rSCAN run on L11 CuPt in R3̄m finished: density of states within about 0.2 eV of the Fermi energy = 0.400 states/eV per atom, mean Fermi speed = 7.876 10⁵ m/s
PET-OMAD-S+D3(BJ) (machine-learned potential) run on chalcopyrite CuGaSe₂ finished: mean atomic volume = 21 Å³ per atom; vs observed: volume 21.76 Å³/atom (293 K, diffraction)
DFT (PBEsol) run on trigonal Al2 In1 O6 Yb1 in P3̄m1, at 10 GPa finished: mean atomic volume = 11 Å³ per atom
PET-MAD-S 1.6 (machine-learned potential) run on tetragonal Ba2 Mo1 O6 Ti1 in P4/mmm, ε_[110] = -1.2%, uniaxial finished: mean atomic volume = 13 Å³ per atom